Calculated properties

Task: estimate the SevenNet-l3i5 (machine-learned potential) result for Sr6TaO8 (Fm-3m).
Answer: longitudinal speed of sound in a polycrystal 4.933 km/s, transverse speed of sound in a polycrystal 2.749 km/s and elastic Debye temperature 347.5 K

Task: estimate the PBEsol result for NaHgPbSb (#216).
Answer: longitudinal speed of sound in a polycrystal 2.478 km/s, transverse speed of sound in a polycrystal 1.096 km/s and elastic Debye temperature 122.3 K

Q: What does GFN1-xTB (tight binding) give for ZrIr7 (Fm-3m)?
A: The longitudinal speed of sound in a polycrystal is 4.068 km/s, the transverse speed of sound in a polycrystal is 2.284 km/s and the elastic Debye temperature is 297.6 K.

Q: What does SevenNet-0 (machine-learned potential) give for CrBiO3 (Pm-3m) (remark: not the ground state)?
A: The longitudinal speed of sound in a polycrystal is 5.501 km/s, the transverse speed of sound in a polycrystal is 2.439 km/s and the elastic Debye temperature is 357.2 K.

Task: estimate the SevenNet-l3i5 (machine-learned potential) result for KPbF3 (Pm-3m).
Answer: longitudinal speed of sound in a polycrystal 3.798 km/s, transverse speed of sound in a polycrystal 1.913 km/s and elastic Debye temperature 225.5 K

Task: estimate the PET-OMat-S (machine-learned potential) result for ZrCo₂In (#225).
Answer: longitudinal speed of sound in a polycrystal 5.237 km/s, transverse speed of sound in a polycrystal 2.906 km/s and elastic Debye temperature 386.6 K

Task: estimate the PET-MAD-S 1.6 (machine-learned potential) result for Rb₂SeBr₆ (#225) (on the lattice of Rb2SeCl6).
Answer: longitudinal speed of sound in a polycrystal 3.450 km/s, transverse speed of sound in a polycrystal 1.788 km/s and elastic Debye temperature 195.2 K

Q: What does MACE-MPA-0 (machine-learned potential) give for Rb₃CoH₆ (#225)?
A: The longitudinal speed of sound in a polycrystal is 3.445 km/s, the transverse speed of sound in a polycrystal is 1.887 km/s and the elastic Debye temperature is 253.8 K.

Task: estimate the Stillinger-Weber (force field) result for ZnSe (zinc selenide).
Answer: longitudinal speed of sound in a polycrystal 4.324 km/s, transverse speed of sound in a polycrystal 2.261 km/s and elastic Debye temperature 265.7 K
In the lab, it shows a longitudinal speed of sound of 4.27 km/s (298 K), a transverse speed of sound of 2.46 km/s and a Debye temperature of 278.5 K (from elastic constants, ultrasonic elastic constants at low temperature).